With revTPSS, we obtain for Cu3Mn (Pm-3m) (remark: not the ground state) a cell volume per atom of 12.0 A^3/atom.

With optPBE-vdW, we obtain for Cu8Ga (I4/mmm) a calculated bandgap energy of 0.00 eV.

With r2SCAN, we obtain for Ag3Nb5 (Cmm2) a density of electronic states g(E) within roughly 0.2 eV on either side of the Fermi level of 0.784 states/eV per atom.

Calculations on SnZnCu2S4 (Fmm2) with B3PW91 yield a calculated smallest direct gap of 1.473 eV.

With PBEsol, we obtain for CoMn (Pnma) a Debye characteristic temperature from elastic data of 667.4 K.

With r2SCAN, we obtain for Sc2GeO4 (R-3m) (at 1.5 GPa) a cell volume per atom of 12.7 A^3/atom.

In experiments on unstrained Ti6O (P-31c), the volume is 15.49 Å³/atom (diffraction). With PBEsol, we obtain for Ti6O (P-31c) ((10-10) plane strained biaxially by +1.2%) a cell volume per atom of 14.9 A^3/atom.

Calculations on Bi2UO6 (P-3m1) ((0001) plane strained biaxially by +1%) with PBEsol yield a strain energy of 2.047 meV/atom and an average in-plane stress (tensile positive) of 2.398 GPa.

With LDA, we obtain for Ni7GaAs2 (I4/mmm) a density of electronic states g(E) within roughly 0.2 eV on either side of the Fermi level of 0.473 states/eV per atom.

Calculations on O1-NiO2 with PBEsol+DMFT yield a largest local d moment surviving at long times in the paramagnet of 0.041 Bohr magnetons and a maximum instantaneous local moment of a d shell of 1.191 Bohr magnetons.

With PBEsol, we obtain for ScBiAg2Se4 (Amm2) an electron effective mass m* of 0.44 m_0.

Calculations on LiGaMn2O6 (R3) (spins alternating (0001) planes) with r2SCAN0 yield a calculated smallest direct gap of 3.915 eV and a maximum atom-resolved spin moment of 2.971 Bohr magnetons.

Calculations on HfInAlMgO6 (R3) with BLYP (remark: doubtful: it includes the strain energy of another functional's geometry) yield a ΔH_f of -2.88 eV per atom.

Calculations on Mo4Cr (I4/m) with PET-OMat-S (machine-learned potential) (remark: without LO-TO splitting) yield a highest-frequency Γ mode without LO–TO splitting of 266 cm⁻¹.

Calculations on Ni2Nb (Immm) (under +3.6% shear between [001] and [100]) with r2SCAN yield a mean nearest-neighbour (NN) spacing of 2.547 Å, a shortest center-to-vertex distance in the Ni coordination polyhedron of 2.527 Å and a maximum first-shell bond length around nickel of 2.755 Å.

Calculations on Cr7Si (Pm-3) with MACE-MPA-0 (machine-learned potential) yield a polycrystalline longitudinal sound velocity of 7.615 km s⁻¹, a polycrystalline shear wave velocity of 4.184 km s⁻¹ and a Debye characteristic temperature from elastic data of 613.0 K.

Calculations on Zn2PbMgTe4 (Amm2) (in the MgCdZn2Te4 lattice) with EV93 yield a hole effective mass m_h* harmonically averaged over directions of 0.433 m_0.

With LDA, we obtain for SnPb3S4 (Pm-3m) a cell volume per atom of 25.0 A^3/atom.

Calculations on H2V2O5 (C2/m) (+2.4% biaxial strain in the (001) plane) with PBEsol yield a cell volume per atom of 9.5 A^3/atom.

With PET-MAD-S 1.6 (machine-learned potential), we obtain for Cd2NaCsSb2 (P-3m1) (+1.5% [1-100] uniaxial strain) a strain energy of 1.135 meV/atom and an axial stress under uniaxial loading (tensile positive) of 0.687 GPa.

Calculations on C9F5N (P-1) with r2SCAN (remark: doubtful: it includes the strain energy of another functional's geometry) yield a ΔH_f of -0.34 eV per atom.

With PBEsol, we obtain for NbTiGe2Si2 (C2) a cell volume per atom of 14.9 A^3/atom.

Calculations on V2TiReS8 (Pmm2) (Pmm2 order with 0% unlike pairs) with BEEF-vdW yield a total magnetic moment per atom of 0.15 μB/atom.

With r2SCAN, we obtain for Hg3Pt2Se2Te3 (C2/m) a ΔH_f of -0.17 eV per atom.

Measurements on C5H5NO3S (P21/c) at ambient pressure find a volume of 10.26 Å³/atom (298 K, diffraction). With rVV10, we obtain for C5H5NO3S (P21/c) (at 2 GPa) a cell volume per atom of 8.9 A^3/atom.

In the lab, Ag2ZnSiS4 (Pc) shows an optical gap of 3.28 eV. With PBEsol, we obtain for Ag2ZnSiS4 (I-4) a calculated bandgap energy of 1.58 eV.

Calculations on Mg3BeSe2Te2 (Pmm2) with r2SCAN yield a bulk modulus B_0 of 48 GPa.

With MACE-MPA-0 (machine-learned potential), we obtain for Au2Pd2AgNi (P3m1) a C11 of 210.7 GPa, a C12 of 110.4 GPa, a C13 of 76.43 GPa, a C33 of 239.8 GPa and a C44 of 22.34 GPa.

With rev-vdW-DF2, we obtain for Ni2UP2 (I4/mmm) (+2.25% [110] uniaxial strain) a total magnetic moment per atom of 0.35 μB/atom.

With PBEsol, we obtain for TaZrTi2O8 (P422) a total magnetic moment per atom of 0.08 μB/atom.

Calculations on Sr3Zn2Sn2 (Immm) (+3% biaxial strain in the (001) plane) with r2SCAN yield a unit-cell parameter a of 4.739 Å, a lattice parameter b of 5.034 Å, a lattice parameter c of 18.99 Å, a mass density of 4.626 g/cm^3, a mean nearest-neighbour (NN) spacing of 2.956 Å and a shortest center-to-vertex distance in the Zn coordination polyhedron of 2.473 Å.

With vdW-DF-cx, we obtain for RhSrBaH5 (Imm2) (+2.4% [100] uniaxial strain) a cell volume per atom of 14.7 A^3/atom.